With SCAN, we obtain for the (001) orthorhombic AuCuSn2 surface (space group Pnnm, orthorhombic) (film 6.5 angstroms in thickness) an E_vac − EF of 4.57 eV. Measurements on SnSSe (alloy, P-3m1) find a band gap of 1.59 eV (nanostructure, diffuse reflectance). Calculations on tetragonal SnSSe (space group I4_1md, tetragonal) with AM05 yield a calculated largest energy gap near the Fermi level of 0.671 eV and a calculated energy gap between occupied and unoccupied states of 0.671 eV. With DFT (PBEsol), we obtain for monoclinic Au3CuSn4 (space group C2/m, monoclinic) a volume of 21.4 Å³/atom. Calculations on a neutral S-on-Pt antisite in a sheet of PtS2 (36-atom cell) with HSE06@PBE yield a calculated largest energy gap near the Fermi level of 1.538 eV and a calculated energy gap between occupied and unoccupied states of 1.538 eV. Calculations on Cd2Al3CrS8 (space group R-3m) with DFT (PBE) yield a bulk modulus B0 of 80 GPa. Calculations on gallium replacing mercury (GaHg) in monoclinic HgZn2SeTe2 (space group Cm, monoclinic) (ε_biaxial = +4.5%, strain plane (10-10) in the ordered-cell basis, doping level 1/4) with DFT (PBEsol) yield a unit-cell parameter a of 7.150 Å, a lattice parameter b of 4.501 Å, a lattice constant c of 10.98 Å, an average distance from the impurity site to the 4 nearest atoms of 2.621 Å and a volumetric strain based on volume per atom of -0.459 %. Calculations on N substituting for Ge (next to 3 Ge and 1 Sn) in Sn4SiGe5 (space group R3m) (20% N) with r2SCAN meta-GGA yield a density of states within about 0.4 eV of the Fermi energy of 0.228 states/eV per atom. Calculations on arsenic replacing selenium (AsSe) (site 3 of 4) in monoclinic ordered Hf0.25Zr0.25Ti0.5Se2 (space group P2/m, monoclinic) (1/16 substitution) with PBE+D3(BJ) yield a density of states within about 0.4 eV of the Fermi energy of 0.317 states/eV per atom. As measured, AlCl3 (C2/m) has a volume of 22.09 Å³/atom (diffraction). With PBE+D3(BJ), we obtain for monoclinic AlCl3 (space group C2/m, monoclinic) a volume of 22.1 Å³/atom. Calculations on the (001) surface of B20 NiSi (space group P213) (4.5 Å film) with DFT (PBEsol) yield a density of states within about 0.2 eV of the Fermi energy of 0.400 states/eV per atom. With r2SCAN+rVV10, we obtain for the (100) orthorhombic ordered W0.5Mo0.5N surface (space group Imm2, orthorhombic) (film 5.7 angstroms in thickness) an E_vac − EF of 4.60 eV. Calculations on trigonal HfZr2S6 (space group P-3m1, trigonal) with DFT-LDA (remark: doubtful: it includes the strain energy of another functional's geometry) yield a heat of formation of -1.59 eV per atom. Measurements on SiO2 (amorphous) find an electron affinity of 0.9 eV (300 K, approximate). With HSE06@PBE, we obtain for the (100) orthorhombic SiO2 surface (space group Pna2_1, orthorhombic) (film 10.3 angstroms in thickness) an electron affinity (EA) of 4.15 eV. With SevenNet-l3i5 (machine-learned potential), we obtain for molybdenum replacing vanadium (Mo_V) in monoclinic TiVSi4 (space group P2_1/m, monoclinic) (1/4 substitution) a substitutional energy of -0.06 eV. With DFT (PBE), we obtain for Zr substituting for Ta (3-fold site) in TaNbN2 (space group P-6) (1 in 9) a unit-cell parameter a of 5.244 Å, a lattice constant c of 5.851 Å, an average distance from the impurity site to the 3 nearest atoms of 2.109 Å and a volumetric strain based on volume per atom of 0.495 %. Calculations on the (11-20) EuGe2-type CaSi2 surface (space group P-3m1, trigonal) (film 9.7 angstroms in thickness) with DFT (PBEsol) yield an E_vac − EF of 3.99 eV. Calculations on CdZn4S5 (space group R3m) with DFT-LDA yield a heat of formation of -0.87 eV per atom. With PET-OMat-S (machine-learned potential), we obtain for Fe substituting for Si (site 4 of 4) in TiSiC2 (space group P3m1) (1 in 12) a substitutional energy of 2.29 eV. With PBE+D3(BJ), we obtain for a 2D form of monoclinic ordered W0.5Mo0.5S0.5Se1.5 (space group Cm, monoclinic) (2-layer) a cleaving energy of 0.59 J m⁻². Calculations on the (010) orthorhombic WMoO5 surface (space group Amm2, orthorhombic) (film 9.3 angstroms in thickness) with DFT (PBEsol) yield a surface energy γ of 0.86 J m⁻². Calculations on the (100) orthorhombic CoPdAs surface (space group Pnma, orthorhombic) (film 13.0 angstroms in thickness) with DFT (PBE) yield an average nearest-neighbor distance ⟨dNN⟩ of 2.389 Å, a film thickness measured between the outermost atomic centers of 12.55 Å and a smallest interatomic separation of 2.265 Å. Calculations on the (110) tetragonal TiCo2Al surface (space group P4/mmm, tetragonal) (film 8.3 angstroms in thickness) with DFT (PBEsol) yield a surface energy γ of 2.00 J m⁻². With DFT (PBE), we obtain for Cd substituting for Ga (next to 1 As and 3 Sb) in Ga3AsSb2 (space group P3m1) (1 in 12) a density of states within about 0.4 eV of the Fermi energy of 0.133 states/eV per atom. Calculations on antiperovskite Y3TlC (space group Pm-3m, cubic) with DFT (PBE) yield a calculated band gap Eg of 0.00 eV. With optB88-vdW, we obtain for the (10-10) trigonal PtNiTe2 surface (space group P-3m1, trigonal) (film 7.2 angstroms in thickness) (remark: doubtful: it includes the strain energy of another functional's geometry) a surface energy γ of 0.65 J m⁻². With DFT (PBEsol), we obtain for a neutral O vacancy (4-fold site) in A-type Y2O3 (space group P-3m1) (30-atom cell, O-rich) a defect formation energy of 6.57 eV. With DFT (PBEsol), we obtain for a (010)-oriented film of FeB4 (t ≈ 8 Å, outermost B atoms replaced with Ga) a density of states within about 0.2 eV of the Fermi energy of 0.257 states/eV per atom, a spin polarization around the Fermi energy of -10.70 % and a largest on-site spin moment of 0.727 μ_B. Calculations on the (100) marcasite-type RuSb2 surface (space group Pnnm, orthorhombic) (film 12.0 angstroms in thickness) with HSE06 hybrid DFT (remark: doubtful: the step to a band edge, which was taken from another method's bands, may not hold here) yield an E_vac − EF of 4.78 eV. Calculations on fluorine replacing oxygen (FO) in orthorhombic Li2PdO2 (space group Immm, orthorhombic) (1/18 substitution) with DFT (PBE) yield a unit-cell parameter a of 3.029 Å, a lattice parameter b of 3.789 Å, a lattice constant c of 9.353 Å, an average distance from the impurity site to the 6 nearest atoms of 2.103 Å and a volumetric strain based on volume per atom of 1.018 %. Calculations on a neutral Pt vacancy in PtPdTe4 (space group P21/c) (24-atom cell, from the pure elements) with r2SCAN+rVV10 (remark: doubtful) yield a defect formation energy of 0.89 eV. Calculations on tetragonal TiNb3Co8 (space group P-4m2, tetragonal) with DFT (PBEsol) yield a density of states within about 0.4 eV of the Fermi energy of 1.472 states/eV per atom. When LaNbO4 (monoclinic fergusonite, C2/c) is measured, the band gap is 4.35 eV (powder, UV-vis diffuse reflectance). With DFT (PBEsol), we obtain for LaNbO4 (space group I41/a) a calculated largest energy gap near the Fermi level of 4.013 eV and a calculated energy gap between occupied and unoccupied states of 4.013 eV.